DFT results

DFT-r2SCAN gives ScCoGa5 [P4/mmm] an incompressibility of 105 GPa.

r²SCAN+rVV10 predicts that TlMoS2 [P63/mmc] has an incompressibility of 57 GPa.

DFT-r2SCAN gives Ba5W4O15 [P-3m1] an incompressibility of 139 GPa.

r²SCAN+rVV10 gives BaCdTe2 [I4/mcm] an incompressibility of 38 GPa.

r²SCAN+rVV10 gives Li7Be4Mo9Si14N36 [Cm] an incompressibility of 163 GPa.

DFT-r2SCAN gives CsLi2ScO3 [Ama2] an incompressibility of 57 GPa.

r²SCAN+U predicts that ZnWO4 [Cmcm] has an incompressibility of 67 GPa. Measurements on ZnWO4 (wolframite, P2/c) find a bulk modulus of 145 GPa (powder, high-pressure x-ray diffraction).

DFT-r2SCAN predicts that KY2Th6Al14Te2 [R-3m] has an incompressibility of 68 GPa.